Calculated properties

Compound & Space group & Method & Volume [Å³ per atom] & expt. \\
\hline
Zn$_3$Sn$_2$O$_7$ & Cmc2$_1$, orthorhombic & r2SCAN & 11.1 & - \\
Ti$_3$Si & P4$_2$/n, tetragonal & r2SCAN & 16.4 & - \\
orthorhombic perovskite barium plutonate & - & r2SCAN & 16.9 & volume = 16.84 Å³/atom (diffraction) \\
BaAgAuSnSe$_4$ & C2, monoclinic & r2SCAN+rVV10 & 28.4 & - \\
ordered Cd$_{0.25}$Zn$_{0.75}$O & P3m1, trigonal & r2SCAN & 12.8 & - \\
SnTeSe4 & C2/m & r2SCAN+rVV10 & 27.1 & - \\
Ba3CaSn2O6 & P-3m1 & r2SCAN & 19.1 & - \\
CaZn$_7$O$_8$ & P3m1, trigonal & r2SCAN & 12.4 & - \\
YBiV$_2$O$_8$ & I$\bar{4}$m2, tetragonal & r2SCAN & 13.8 & - \\
SrGa$_2$O$_4$ (strontium gallate) & P2$_1$/c, monoclinic & r2SCAN & 14.1 & volume = 14.42 Å³/atom (diffraction) \\
CaInBr$_3$ & Cmcm, orthorhombic & r2SCAN+rVV10 & 31.7 & - \\
CuVO$_4$ & Imma, orthorhombic & r2SCAN+rVV10 & 10.6 & - \\